First-principles data

r²SCAN predicts that yttrium orthoaluminate in R32, No. 155 (+1% biaxial strain in the (0001) plane) has a cell volume per atom of 11.5 Å³ per atom. Measurements on unstrained YAlO3 (P63/mmc) find a volume of 12.34 Å³/atom (diffraction).

DFT-LDA predicts that KMnF3 in P4/mmm has a highest spin moment of any atom of 4.511 μB. Experiment gives KMnF3 (Pnma) an ordered moment of 4.8 μB (for Mn, 10 K, neutron powder diffraction).

r²SCAN predicts that scandium tantalate in I-4m2, No. 119 (-1.5% uniaxial strain along [100]) has an orientationally averaged effective hole mass (harmonic average) of 1.866 m0, an elastic strain energy of 3.126 meV atom⁻¹ and a uniaxial tensile stress (negative in compression) of -4.889 GPa.

r²SCAN gives the lithium copper iron fluoride Li2CuFeF7 in Imma, No. 74 a highest spin moment of any atom of 4.280 μB.

LAK gives Mn2ZrTiO6 in R3 (+0.75% biaxial strain in the (0001) plane) (remark: doubtful: it includes the strain energy of another functional's geometry) an elastic strain energy of -9.397 meV atom⁻¹.

rev-vdW-DF2 gives TaWSe2Te2 in P3m1 (+3% biaxial strain in the (0001) plane, other dimensions held) (remark: doubtful) an elastic strain energy of 21.42 meV atom⁻¹.

GGA-PBE predicts that the lutetium iron cobalt silicide Lu2Fe2CoSi5 in Ibam, No. 72 has an a of 9.319 Å, a unit-cell edge length b of 11.70 Å and a lattice parameter c of 5.271 Å.

GGA-PBE gives TaAs in I41md a cell volume per atom of 17.6 Å³ per atom.

GGA-PBEsol predicts that the copper chromium telluride CuCrTe2 in P-4m2, No. 115 (+2% uniaxial strain along [100], other dimensions held) has a nearest-neighbor distance averaged over all atoms of 2.572 Å, a shortest center-to-vertex distance in the Cr coordination polyhedron of 2.608 Å and a maximum distance from Cr to its first-shell neighbors of 2.610 Å.

GGA-PBE gives Al5P4As in R3m, No. 160 a static k value of 10.6.

GGA-PBE predicts that the zirconium tantalum nitride ZrTaN2 in P-6m2, No. 187 (on the lattice of ZrMoN2) has a nearest-neighbor distance averaged over all atoms of 2.112 Å and an average distance from the Ta site to its 5 nearest neighbors of 2.160 Å.

PET-OMat-S (machine-learned potential) gives BaPd2PAs in P4mm, No. 99 an enthalpy of formation of -0.77 eV atom⁻¹.

PBE+D3(BJ) gives GaB5N4P2 in P3m1, No. 156 an electronic DOS in a window of about ±0.4 eV centered on the Fermi energy of 0.071 states/eV per atom.

PBE+U gives the lithium manganese iridium oxide LiMnIrO4 in Imma, No. 74 an a of 5.893 Å, a unit-cell edge length b of 6.242 Å and a lattice parameter c of 8.693 Å.

GGA-PBEsol gives SiAl2 in P-3m1 (remark: doubtful: the k-mesh, or the interpolation on it, may be too coarse) an electronic DOS in a window of about ±0.2 eV centered on the Fermi energy of 0.410 states/eV per atom.

GGA-PBE gives mercury sulfide in P63mc, No. 186 a D_calc of 7.130 g cm⁻³, a nearest-neighbor distance averaged over all atoms of 2.600 Å, an a of 4.248 Å, a lattice parameter c of 13.87 Å and an average distance from the Hg site to its 4 nearest neighbors of 2.601 Å. When HgS (α (cinnabar), P3121) is measured, the density is 8.187 g/cm³.

PBE+D3(BJ) predicts that TiSTe in P3m1, No. 156 has a cell volume per atom of 21.9 Å³ per atom.

PET-OMat-S (machine-learned potential) predicts that Ga3AlP2As2 in Cm has a cell volume per atom of 22.2 Å³ per atom.

revTPSS gives beta-quartz-type iron phosphate (remark: not the ground state; doubtful: it includes the strain energy of another functional's geometry) an enthalpy of formation of -1.76 eV atom⁻¹. Experiment gives FePO4 (phase not stated) a formation enthalpy of -299.6 kcal/mol (298 K).

r²SCAN+D3(BJ) gives Na3SbAs2I2 in Fmm2, No. 42 (remark: doubtful: it includes the strain energy of another functional's geometry) an enthalpy of formation of -0.59 eV atom⁻¹.

PBE+D3(BJ) gives AlB2N3 in Amm2 (at 3 GPa) a calculated bandgap energy of 1.94 eV.

GGA-PBEsol predicts that IrCoGeSi in P21, No. 4 (-2% uniaxial strain along [001]) has a cell volume per atom of 12.7 Å³ per atom.

r²SCAN gives NbMoSe3Te in P3m1 (-0.8% biaxial strain in the (0001) plane) a calculated bandgap energy of 0.00 eV.

MACE-MPA-0 (machine-learned potential) predicts that the copper lead tin telluride Cu2PbSnTe5 in P3m1, No. 156 (remark: doubtful: it includes the strain energy of another functional's geometry) has an enthalpy of formation of -0.11 eV atom⁻¹.

WC gives MgAl2CGe in P3m1, No. 156 (remark: doubtful: it includes the strain energy of another functional's geometry) an enthalpy of formation of 0.15 eV atom⁻¹.

MACE-MPA-0 (machine-learned potential) predicts that the Fe-Co-Pt-Ni compound Fe2CoPt3Ni2 in Pmmm, No. 47 has a polycrystalline shear modulus in the Voigt-Reuss-Hill approximation of 99.59 GPa, a Young's modulus (Voigt–Reuss–Hill average) of 259.7 GPa, a polycrystalline Poisson's ratio ν (Hill average) of 0.304, a vL (polycrystal) of 5.076 km/s, a polycrystalline transverse sound velocity of 2.695 km/s and a θD from the mean sound velocity of 379.2 K.

GGA-PBE gives the strontium zirconium ruthenium oxide Sr2ZrRuO6 in I4/m, No. 87 an a of 5.704 Å, a lattice parameter c of 8.169 Å, a D_calc of 5.793 g cm⁻³ and a nearest-neighbor distance averaged over all atoms of 2.138 Å.

GGA-PBE gives the calcium scandium vanadium oxide Ca2ScVO6 in P21/c, No. 14 an average distance from the Sc site to its 4 nearest neighbors of 2.033 Å.

SevenNet-0 (machine-learned potential) predicts that VMo2N3 in P-3m1 has a bulk modulus B of 368 GPa.

MACE-MPA-0 (machine-learned potential) gives Hf2GeSiO8 in I-4 (-3% uniaxial strain along [100]) a cell volume per atom of 10.1 Å³ per atom.

GGA-PBEsol gives PbTiO2S in P4/mmm, No. 123 (at 5 GPa) a cell volume per atom of 14.5 Å³ per atom.

DFT-LDA predicts that the calcium zinc oxide Ca3ZnO4 in R-3m, No. 166 has an average electron effective mass of 0.49 m0.